Task: estimate the DFT (LDA) result for B1 lanthanum monosulfide.
Answer: atomic volume 24 Å³ per atom
Measurements on LaS (Fm-3m) find a volume of 24.24 Å³/atom (diffraction).

Q: What does DFT-PBEsol give for WSiC$_{2}$ (space group No. 156)?
A: The atomic volume is 11 Å³ per atom.

Task: estimate the revPBE+D3(BJ) result for bismuth telluride (space group No. 166).
Answer: atomic volume 33 Å³ per atom
Experiment gives Bi2Te3 (R-3m) a volume of 33.95 Å³/atom (diffraction).

Task: estimate the DFT-PBE result for BaGaGeH (space group No. 156) (+1.5% biaxial strain in the (11-20) plane).
Answer: atomic volume 22 Å³ per atom

Q: What does MACE-MPA-0 (machine-learned potential) give for Nb$_{2}$SiC (space group No. 123) (-2% biaxial strain in the (001) plane)?
A: The atomic volume is 14 Å³ per atom.

Q: What does DFT-PBE give for ordered Hf$_{0.5}$Ti$_{0.5}$Si$_{2}$ (space group No. 38)?
A: The atomic volume is 15 Å³ per atom.

Q: What does PET-MAD-S 1.6 (machine-learned potential) give for Cd2HgTe3 (space group P3m1)?
A: The atomic volume is 35 Å³ per atom.

Q: What does MACE-MPA-0 (machine-learned potential) give for CuNi$_{2}$TeO$_{6}$ (space group No. 146)?
A: The atomic volume is 11 Å³ per atom.

Q: What does DFT-PBE give for ZrSn$_{3}$S$_{8}$ (space group No. 166) (-1% uniaxial strain along [0001])?
A: The atomic volume is 24 Å³ per atom.

Task: estimate the DFT-PBE result for PdPtGeSi (space group No. 31).
Answer: atomic volume 16 Å³ per atom

Task: estimate the MACE-MPA-0 (machine-learned potential) result for AuCr$_{2}$GaO$_{4}$ (space group No. 12) (remark: not the ground state).
Answer: atomic volume 13 Å³ per atom

Task: estimate the DFT (LDA) result for B2 AlRu.
Answer: atomic volume 13 Å³ per atom
When AlRu (Pm-3m) is measured, the volume is 13.39 Å³/atom (diffraction).